WHf4C5 [R3m] by PET-OMAD-S (machine-learned potential) → shear modulus (Hill average) 36.15 GPa, Young's modulus (Hill average) 101.3 GPa, elastic constant C11 235.3 GPa, elastic constant C12 178.2 GPa, elastic constant C13 141.4 GPa, elastic constant C33 184.4 GPa
VMoGe₃As [Cm, monoclinic] by MACE-MPA-0 (machine-learned potential) → shear modulus (Hill average) 86.57 GPa, Young's modulus (Hill average) 212.0 GPa, Poisson's ratio (Hill average) 0.224, longitudinal speed of sound in a polycrystal 5.536 km/s, transverse speed of sound in a polycrystal 3.300 km/s, elastic Debye temperature 438.0 K
Ir-Co compound Ir₂Co₃ [I4/mmm, tetragonal] by PET-OMat-S (machine-learned potential) → shear modulus (Hill average) 135.6 GPa, Young's modulus (Hill average) 338.3 GPa, elastic constant C11 429.2 GPa, elastic constant C12 100.3 GPa, elastic constant C13 167.1 GPa, elastic constant C33 292.4 GPa
Ta-Mo compound Ta₅Mo [P3̄m1, trigonal] by MACE-MPA-0 (machine-learned potential) → shear modulus (Hill average) 44.75 GPa, Young's modulus (Hill average) 125.7 GPa, elastic constant C11 270.4 GPa, elastic constant C12 186.5 GPa, elastic constant C13 196.0 GPa, elastic constant C33 272.6 GPa
Sr₂Y₂O₂S₃ [C2/m, monoclinic] by MACE-MPA-0 (machine-learned potential) → shear modulus (Hill average) 26.41 GPa, Young's modulus (Hill average) 65.98 GPa, Poisson's ratio (Hill average) 0.249, longitudinal speed of sound in a polycrystal 4.483 km/s, transverse speed of sound in a polycrystal 2.591 km/s, elastic Debye temperature 303.0 K
AgCo8 [I4/mmm] by PET-OMat-S (machine-learned potential) → shear modulus (Hill average) 78.34 GPa, Young's modulus (Hill average) 202.6 GPa, elastic constant C11 277.0 GPa, elastic constant C12 83.14 GPa, elastic constant C13 130.4 GPa, elastic constant C33 228.8 GPa
BaFeSO₆ [P312, trigonal] by DFT-PBEsol → shear modulus (Hill average) 54.69 GPa, Young's modulus (Hill average) 143.2 GPa, elastic constant C11 254.2 GPa, elastic constant C12 110.2 GPa, elastic constant C13 63.04 GPa, elastic constant C33 175.5 GPa
rock-salt RbCl by SevenNet-0 (machine-learned potential) → shear modulus (Hill average) 7.19 GPa, Young's modulus (Hill average) 18.09 GPa, elastic constant C11 26.84 GPa, elastic constant C12 5.24 GPa, elastic constant C44 5.45 GPa, Poisson's ratio (Hill average) 0.258; vs measured: shear modulus = 7.73 GPa (rock salt, 300 K, Hill average from single-crystal stiffnesses, ultrasonic pulse), Young's modulus = 19.73 GPa (NaCl structure, polycrystal, 298 K, Voigt-Reuss-Hill average of single-crystal constants, from single-crystal elastic constants), C11 = 36.1 GPa (single crystal, 300 K), C12 = 6.1 GPa (rock salt, single crystal), C44 = 4.7 GPa (295 K), Poisson's ratio = 0.297 (isotropic average of measured elastic constants)
Sr-Hf-Pt-Ga compound Sr₂HfPt₄Ga₃ [P4̄m2, tetragonal] by SevenNet-l3i5 (machine-learned potential) → shear modulus (Hill average) 19.40 GPa, Young's modulus (Hill average) 54.61 GPa, elastic constant C11 114.9 GPa, elastic constant C12 76.62 GPa, elastic constant C13 94.13 GPa, elastic constant C33 145.0 GPa
Mg-La-Y-Al compound MgLaYAl [P4̄3m, cubic] by MACE-MPA-0 (machine-learned potential) → shear modulus (Hill average) 26.87 GPa, Young's modulus (Hill average) 67.68 GPa, highest zone-centre vibration of the computed cell 211.7 cm⁻¹, energy relative to the F-43m order 11.92 meV/atom, Poisson's ratio (Hill average) 0.260, longitudinal speed of sound in a polycrystal 4.405 km/s
V-Cu compound VCu₃ [Pm3̄m, cubic] by hybrid DFT (HSE06) (remark: doubtful) → shear modulus (Hill average) 45.48 GPa, Young's modulus (Hill average) 120.3 GPa, elastic constant C11 152.1 GPa, elastic constant C12 93.50 GPa, elastic constant C44 61.07 GPa, Poisson's ratio (Hill average) 0.323
CaH2 [P4/nmm] by DFT (LDA) → shear modulus (Hill average) 37.35 GPa, Young's modulus (Hill average) 89.79 GPa, Poisson's ratio (Hill average) 0.202, longitudinal speed of sound in a polycrystal 6.940 km/s, transverse speed of sound in a polycrystal 4.241 km/s, elastic Debye temperature 622.8 K
SiGe [Pnnm], on the lattice of SiSn by DFT (r2SCAN) → shear modulus (Hill average) 40.96 GPa, Young's modulus (Hill average) 73.62 GPa, longitudinal speed of sound in a polycrystal 4.925 km/s, transverse speed of sound in a polycrystal 3.639 km/s, elastic Debye temperature 388.7 K
Ti-Ni compound TiNi₇ [P6̄m2, hexagonal] by SevenNet-l3i5 (machine-learned potential) → shear modulus (Hill average) 65.46 GPa, Young's modulus (Hill average) 176.6 GPa, elastic constant C11 291.4 GPa, elastic constant C12 168.8 GPa, elastic constant C13 126.9 GPa, elastic constant C33 321.2 GPa
Zr-Cr-Fe compound Zr₄CrFe₃ [P4/mmm, tetragonal] by PET-OMat-S (machine-learned potential) → shear modulus (Hill average) 58.80 GPa, Young's modulus (Hill average) 154.7 GPa, elastic constant C11 251.6 GPa, elastic constant C12 80.95 GPa, elastic constant C13 84.22 GPa, elastic constant C33 253.1 GPa
CeYAu4In2 [P4/mmm] by MACE-MPA-0 (machine-learned potential) → shear modulus (Hill average) 19.51 GPa, Young's modulus (Hill average) 53.84 GPa, elastic constant C11 101.7 GPa, elastic constant C12 59.68 GPa, elastic constant C13 62.91 GPa, elastic constant C33 98.70 GPa